Computed values

Au2PbP2 [Cmcm] (+0.75% biaxial strain in the (010) plane) was studied in PET-OMat-S (machine-learned potential), where its cell volume per atom equals 21.9 A^3/atom. Experimentally, unstrained Au2PbP2 (Cmcm) has a volume of 20.64 Å³/atom (diffraction).

Within PET-OMat-S (machine-learned potential), Sc₂Nb₂AuAg [P1, no. 1] (P1 configuration) is found to have a formation enthalpy of -0.13 eV atom⁻¹.